DFT results

| crystal | space group | case | theory | result | observed |
|---|---|---|---|---|---|
| YTe3 | I4_1/amd | - | r²SCAN+rVV10 | spin polarization of the current (negative for minority spin) 0.00 %; rms electron velocity at the Fermi level 14.86 10⁵ m/s; minimum plasma energy ħω_p over all directions 0.54 eV; ρ × λ 20.7 10⁻¹⁶ Ω m²; minimum ρλ over the transport axes 13.8 10⁻¹⁶ Ω m²; ħω_p,a 7.33 eV | - |
| AlFe4Ge | C2/m | - | r²SCAN | compression modulus 152 GPa | - |
| AlIn3Cd2Ge2P8 | P-4 | - | HSE | mass per unit volume 4.39 g cm⁻³ | - |
| Ga2InSe4 | Cc | - | r²SCAN | mass per unit volume 4.86 g cm⁻³; E_compound − E_competing phases 28 meV per atom; E_coh 3.27 eV atom⁻¹ | - |
| Ba3Nb5O14N | Cm | - | r²SCANh | calculated band gap E_g 2.2 eV | - |
| CaPo | P6_3/mmc | (10-10) surface plane | r²SCAN+rVV10 | E_surf 0.6 J/m² | - |
| PtLi3Ge2 | I4_1/amd | spin-orbit: if heavy | Eliashberg theory (on r²SCAN's linear response, with PBEsol's spin-orbit correction) | superconducting critical temperature T_c from the isotropic Eliashberg equations 0.7 K; anisotropic Eliashberg Tc with the r2SCAN functional (incl. SOC correction, if any) 0.7 K; electron-phonon interaction constant λ 0.46; ω_log (r2SCAN, with any SOC correction) 14.1 meV; γ (r2SCAN, with SOC correction if any) 4.77 mJ/(mol K²); clean-limit λ_L (r2SCAN, SOC-corrected where applicable) 56 nm | - |
| GaSiAsSe | C2/m | - | r²SCAN | optical dielectric constant calculated with r2SCAN 8.69 | - |
| GeS | R-3m | - | r²SCAN+D4 with independent particles and HSE06's gap | spread in the absorption edge across light polarizations 0.24 eV; theoretical maximum solar cell efficiency for a film 500 nm thick 9.3 %; ion-clamped dielectric constant within the independent-particle approximation (IPA) 13.66; α(589 nm) 24.34 per μm | GeS (Pnma): electronic permittivity = 14.8 (along c) |
| Ga3Co4Ta | P4/mmm | - | r²SCAN | compression modulus 184 GPa | - |
| PtN2 | Pa-3 | temperature: 600, bands: hse06, carriers: electrons, doping: 21 | perturbation theory (r²SCAN) | electronic relative permittivity ε_el provided to AMSET 17.8 | - |
| Y5Ir2Bi | I4/mcm | - | r²SCAN | formation energy from the elements -0.8 eV atom⁻¹ | - |
| LaScB2O6 | R-3 | - | HSE | V/N 12 Å3/atom | - |
| TiNb2 | P-3m1 | - | r²SCAN | V/N 18 Å3/atom | - |
| Ti4Se3S | P-6m2 | - | r²SCAN | mass per unit volume 5.50 g cm⁻³; E_compound − E_competing phases 54 meV per atom; E_coh 4.97 eV atom⁻¹; density of states at the Fermi energy 0.62 per eV per atom | - |
| KCu2SbSe4 | I-42m | - | HSE | calculated direct gap E_g^dir 1.66 eV; mass per unit volume 4.68 g cm⁻³; E_compound − E_competing phases 64 meV per atom | - |
| CdSiP2 chalcopyrite | - | (110) surface plane | r²SCAN | E_surf 0.8 J/m² | - |
| AlZnLiF6 | P312 | temperature: 300 | Boltzmann equation in PET-MAD, on a structure that the potential relaxed and DFT didn't | orientationally averaged κ_ph at T = 300 K from the BTE with MLIP force constants 5.66 W/mK; MLIP-BTE lattice thermal conductivity κ_L in the best-conducting direction at 300 K 6.07 W/mK; LTC in the most thermally resistive direction at 300 K from the phonon Boltzmann equation with MLIP force constants 5.45 W/mK; ratio of κ_L along the most conductive direction to that along the least conductive at 300 K (Boltzmann transport, ML interatomic potential) 1.11; MLIP-BTE average κ_lat at 300 K with no isotope scattering 5.70 W/mK; avg. phonon linewidth/frequency (300 K, BTE, ML potential) 2.60 % | - |
| CuAlSi2As4 | I-4 | temperature: 300, grain: 1000 | HSE | c-axis κ_l at T = 300 K obtained by solving the BTE at the HSE06 level 27.76 W/mK | - |
| ZnMgS2 | P-4m2 | temperature: 300 | Boltzmann equation in PET-MAD, on a structure that the potential relaxed and DFT didn't | orientationally averaged κ_ph at T = 300 K from the BTE with MLIP force constants 21.01 W/mK; MLIP-BTE lattice thermal conductivity κ_L in the best-conducting direction at 300 K 23.12 W/mK; LTC in the most thermally resistive direction at 300 K from the phonon Boltzmann equation with MLIP force constants 16.80 W/mK; ratio of κ_L along the most conductive direction to that along the least conductive at 300 K (Boltzmann transport, ML interatomic potential) 1.38; MLIP-BTE average κ_lat at 300 K with no isotope scattering 22.26 W/mK; avg. phonon linewidth/frequency (300 K, BTE, ML potential) 0.82 % | - |
| Ga2TeSe2 | Cc | - | r²SCAN+rVV10 | mass per unit volume 5.23 g cm⁻³; E_coh 3.37 eV atom⁻¹ | - |
| AgTe4 | C2 | - | HSE | calculated band gap E_g 0.7 eV | - |
| Ni4ScLuB4C2 | P4/mmm | - | r²SCAN | compression modulus 207 GPa | - |
| PbCdSiS4 | Ama2 | - | r²SCAN+rVV10 | compression modulus 45 GPa | - |